{"compound": "WPtTe4", "space_group": "Cm", "system": "at 3 GPa", "method": "r2SCAN+D3(BJ)", "volume [Å³/atom]": 24.6}
{"compound": "scandium tantalate", "space_group": "P-4m2", "method": "LDA", "volume [Å³/atom]": 10.1}
{"compound": "NbAlN2", "space_group": "P-3m1", "system": "+2.4% biaxial strain in the (0001) plane, other dimensions held", "method": "r²SCAN", "lowest optical phonon at the zone centre (negative if imaginary) [cm⁻¹]": 187.4}
{"compound": "Ta2MoCd", "space_group": "Fm-3m", "method": "GGA-PBEsol", "volume [Å³/atom]": 17.3}
{"compound": "tetragonal germanium oxide", "system": "(100)-plane biaxial strain: +2%", "method": "GGA-PBE", "volume [Å³/atom]": 9.9, "experiment": "unstrained GeO2 (P42/mnm): volume 9.21 Å³/atom (diffraction)"}
{"compound": "dimolybdenum nitride", "space_group": "R-3m", "method": "LDA", "density of states within about 0.2 eV of the Fermi level [states/eV per atom]": 0.565, "mean Fermi velocity [10⁵ m/s]": 4.142}
{"compound": "Ni3Co3Mn2", "space_group": "P-4m2", "system": "+2% axial strain in the [001] direction", "method": "MEAM (force field)", "energy relative to the unstrained cell [meV/atom]": 1.985, "uniaxial stress, positive in tension [GPa]": 2.848}
{"compound": "ZrNb3CN3", "space_group": "Pm", "system": "(001)-plane biaxial strain: -1.2%", "method": "r²SCAN", "density of states within about 0.2 eV of the Fermi level [states/eV per atom]": 0.344}
{"compound": "ordered InP0.5As0.5", "space_group": "R3m", "method": "GGA-PBE", "bulk modulus [GPa]": 53}
{"compound": "NdLaO3", "space_group": "P3m1", "system": "(0001) biaxial strain, ε_∥ = +1.6%, ε_⊥ = 0", "method": "SevenNet-l3i5 (machine-learned potential)", "energy relative to the unstrained cell [meV/atom]": 7.933, "mean in-plane stress, positive in tension [GPa]": 4.739}
{"compound": "ordered LuSb0.75P0.25", "space_group": "Pm-3m", "method": "GGA-PBEsol", "bulk modulus [GPa]": 74}
{"compound": "NbTa2C3", "space_group": "P-6", "method": "PW91", "remark": "doubtful: it includes the strain energy of another functional's geometry", "energy of formation [eV/atom]": -0.16}
{"compound": "GeBi2Sb2Te7", "space_group": "P-3m1", "method": "rev-vdW-DF2", "lattice constant a [Å]": 4.346, "lattice constant c [Å]": 23.82, "density [g/cm³]": 6.936, "mean distance to the nearest neighbour [Å]": 3.061}
{"compound": "NbZrBa2O6", "space_group": "P4/mmm", "method": "MACE-MPA-0 (machine-learned potential)", "shear modulus (Hill average) [GPa]": 76.98, "Young's modulus (Hill average) [GPa]": 197.5, "elastic constant C11 [GPa]": 284.8, "elastic constant C12 [GPa]": 84.88, "elastic constant C13 [GPa]": 86.01, "elastic constant C33 [GPa]": 279.1}
{"compound": "MoLaP3", "space_group": "Ama2", "method": "SevenNet-0 (machine-learned potential)", "remark": "doubtful: it relaxed to a cell whose proportions differ from the given one's by over 8%", "lowest optical phonon at the zone centre (negative if imaginary) [cm⁻¹]": -141.7}
{"compound": "VHfO4", "space_group": "Pc", "method": "GGA-PBEsol", "volume [Å³/atom]": 10.4}
{"compound": "ordered Si0.25Ge0.75O2", "space_group": "C2", "system": "(010)-plane biaxial strain: -1.6%", "method": "GLLB-SC", "mean electron mass [m_e]": 0.58}
{"compound": "SnGe2SiO8", "space_group": "P3", "system": "at 5 GPa", "method": "GGA-PBE", "hole mass (harmonic mean over directions) [m_e]": 2.586}
{"compound": "Ga2S3", "space_group": "Imm2", "system": "at 2 GPa", "method": "WC", "volume [Å³/atom]": 20.3, "experiment": "Ga2S3 (Cc) at ambient pressure: volume 21.34 Å³/atom (294 K, diffraction)"}
{"compound": "GeC", "system": "sheet, +0.8% uniaxial strain along a shortest lattice vector", "method": "GFN1-xTB (tight binding)", "remark": "without LO-TO splitting", "top optical phonon [cm-1]": 796}
{"compound": "Y6TaNbO14", "space_group": "C2/m", "system": "-1.5% biaxial strain in the (010) plane", "method": "r²SCAN", "hole mass (harmonic mean over directions) [m_e]": 1.815}
{"compound": "ordered CdS0.25Se0.25Te0.5", "space_group": "Pm", "method": "SevenNet-0 (machine-learned potential)", "lowest optical phonon at the zone centre (negative if imaginary) [cm⁻¹]": 25.71}
{"compound": "BaCrO2", "space_group": "P4/mmm", "system": "-3% biaxial strain in the (001) plane, other dimensions held", "method": "GGA-PBE", "net moment [μB/atom]": 0.00}
{"compound": "CuAgBr2", "space_group": "R3m", "system": "+1.5% axial strain in the [0001] direction", "method": "GGA-PBE", "mean transverse strain [%]": -0.639}
{"compound": "MoZrHfN3", "space_group": "P3m1", "method": "PET-OMat-S (machine-learned potential)", "volume [Å³/atom]": 11.3}
{"compound": "CuMgO2", "space_group": "R-3m", "method": "PET-OMat-S (machine-learned potential)", "lowest optical phonon at the zone centre (negative if imaginary) [cm⁻¹]": -128.5}
{"compound": "CrNa3Rb2O4", "space_group": "Ibam", "method": "PBE+U", "energy of formation [eV/atom]": -1.59}
{"compound": "Ag3LiO2", "space_group": "Ibam", "system": "(001)-plane biaxial strain: +2.25%", "method": "WC", "calculated band gap [eV]": 0.71}
{"compound": "Cr2MnSb3", "space_group": "P-3m1", "system": "+1% biaxial strain in the (0001) plane", "method": "r²SCAN", "density of states within about 0.4 eV of the Fermi level [states/eV per atom]": 0.444, "spin polarisation near the Fermi level [%]": 26.55, "largest spin moment on one atom [μB]": 3.514}
{"compound": "Hg6CdCaS8", "space_group": "P-42m", "method": "MACE-MPA-0 (machine-learned potential)", "remark": "without LO-TO splitting", "top optical phonon [cm-1]": 276}
{"compound": "ordered Ba0.5Sr0.5TaO3", "space_group": "P4/mmm", "method": "r²SCAN", "lattice constant a [Å]": 4.062, "lattice constant c [Å]": 8.120, "density [g/cm³]": 8.463, "mean distance to the nearest neighbour [Å]": 2.190}
{"compound": "InAl5Sb6", "space_group": "P31m", "method": "GGA-PBE", "lowest optical phonon at the zone centre (negative if imaginary) [cm⁻¹]": 43.17}